Simulation summary

[HSE06+D3] CsGeB₃O₇ in Pna2₁: mean atomic volume = 13.5 Å³/atom; vs experiment: volume = 13.69 Å³/atom (293 K, diffraction)
[r²SCAN0] type-I clathrate K₄Si₂₃: mean atomic volume = 19.9 Å³/atom; vs experiment: volume = 20.24 Å³/atom (diffraction)